{"formula": "NaLiNb2O6", "sg": "R3, No. 146", "xc": "PBE0", "theoretical band gap [eV]": 5.34}
{"formula": "zincblende yttrium(III) nitride", "case": "neutral vacancy on the nitrogen sublattice (V_N), 32-atom cell", "xc": "PBE", "mean outward shift of the defect site's first shell of neighbours [Å]": 0.088, "largest shift of a host atom [Å]": 0.088}
{"formula": "RuIr", "sg": "P4/mmm, No. 123", "case": "(1 1 0) facet, 5.7 Å film", "xc": "PBEsol", "density of states within about 0.2 eV of the Fermi level [states/eV per atom]": 1.431}
{"formula": "Rb3TaO8", "sg": "I-42m, No. 121", "case": "neutral vacancy on the rubidium sublattice (V_Rb) (8-fold site), 24-atom cell", "xc": "LDA", "net spin moment of the cell [μB]": 0.999, "largest spin moment on one atom [μB]": 0.091}
{"formula": "La4As3N", "sg": "Pm-3m", "xc": "MACE-MPA-0 (machine-learned potential)", "remark": "doubtful: the cell and its end members may not have kept one structure", "energy of mixing from LaN and LaAs in the Fm-3m structure [meV/atom]": 241.6}
{"formula": "B1 tantalum(IV) carbide", "xc": "LDA", "remark": "doubtful", "density of states within about 0.4 eV of the Fermi level [states/eV per atom]": 0.304}
{"formula": "rocksalt lead monosulfide", "case": "(0 0 1) facet, 8.9 Å film", "xc": "r2SCAN", "theoretical smallest direct gap [eV]": 1.285, "observed": "bulk PbS (rocksalt, Fm-3m): smallest direct gap = 0.41 eV (300 K, direct)"}
{"formula": "SnBiSbTe4", "sg": "R-3m, No. 166", "case": "nanosheet, 1 layer", "xc": "rVV10", "remark": "doubtful", "ionization potential [eV]": 5.20}
{"formula": "GeSi4C", "sg": "P3m1, No. 156", "case": "(11-20) facet, 5.4 Å film", "xc": "PBEsol", "surface energy [J/m²]": 0.81}
{"formula": "yttrium monobromide (YBr)", "sg": "P-3m1, No. 164", "case": "nanosheet, 3 layers", "xc": "rVV10", "density of states within about 0.2 eV of the Fermi level [states/eV per atom]": 1.374}
{"formula": "AgCuAl", "sg": "Imm2, No. 44", "case": "neutral vacancy on the aluminum sublattice (V_Al), 27-atom cell, from the pure elements", "xc": "LDA", "remark": "doubtful: it includes the strain energy of another functional's geometry", "formation energy [eV]": 1.81}
{"formula": "rock-salt HfC", "sg": "Fm-3m", "case": "(110) surface, 8.2 Å film", "xc": "PBE", "mean distance to the nearest neighbour [Å]": 2.251, "distance between the film's outermost nuclei [Å]": 6.481, "shortest distance between two atoms [Å]": 2.192}
{"formula": "calcium disilicide (CaSi2)", "sg": "P4332, No. 212", "case": "neutral vacancy on the calcium sublattice (V_Ca), 24-atom cell, Si-rich", "xc": "PBE+D3", "remark": "doubtful: it includes the strain energy of another functional's geometry", "formation energy [eV]": 1.49}
{"formula": "ordered GaSe0.5S0.5", "sg": "P63mc, No. 186", "case": "nanosheet, 2 layers", "xc": "HSE06@PBE", "theoretical band gap [eV]": 2.55}
{"formula": "Sr2BrCl2I", "sg": "P-6m2, No. 187", "xc": "LDA", "volume [Å³ per atom]": 41.0}
{"formula": "cubic lithium iodide", "xc": "PBE", "mean electronic relative permittivity": 4.129, "long-wavelength refractive index (mean over directions)": 2.032, "birefringence (extraordinary less ordinary index)": 0.000, "observed": "electronic permittivity = 3.8, refractive index = 1.955 (NaCl type, at 589 nm, 291 K)"}
{"formula": "ordered Zr0.5Ti0.5Si", "sg": "Pmn21, No. 31", "xc": "PET-OMat-S (machine-learned potential)", "formation energy [eV per atom]": -0.84}
{"formula": "TiNbRu2", "sg": "P4/mmm, No. 123", "xc": "PBEsol", "lattice constant a [Å]": 4.375, "lattice constant c [Å]": 3.098}
{"formula": "Ti2CrN3", "sg": "Immm, No. 71", "xc": "PBEsol", "formation energy [eV per atom]": -1.46}
{"formula": "α-cristobalite germanium(IV) oxide", "case": "(0 0 1) facet, 14.4 Å film", "xc": "PBE", "theoretical smallest direct gap [eV]": 2.206, "observed": "bulk GeO2 (rutile, P42/mnm): band gap = 4.68 eV (10 K, optical absorption)"}
{"formula": "ZrO2", "case": "(100) film, about 8 Å thick, with Se for the outermost O", "xc": "SCAN", "electron affinity [eV]": 4.55}
{"formula": "MnP-type platinum monosilicide", "case": "zinc at the platinum position (Zn_Pt), 25% Zn", "xc": "LDA", "lattice constant a [Å]": 5.529, "lattice constant b [Å]": 3.596, "lattice constant c [Å]": 5.951, "mean distance from the doped site to its 10 nearest neighbours [Å]": 2.657, "change in volume per atom [%]": 0.188}
{"formula": "monoclinic hafnium(IV) oxide", "sg": "P21/c, No. 14", "xc": "r2SCAN", "remark": "doubtful: it includes the strain energy of another functional's geometry", "formation energy [eV per atom]": -3.92, "observed": "formation enthalpy = -3.9547 eV/atom (monoclinic, 298 K)"}
{"formula": "ordered Zr0.5Ti0.5O2", "sg": "C2/m, No. 12", "case": "(1 1 0) facet, 10.9 Å film", "xc": "PBEsol", "mean distance to the nearest neighbour [Å]": 1.899, "distance between the film's outermost nuclei [Å]": 9.646, "shortest distance between two atoms [Å]": 1.775}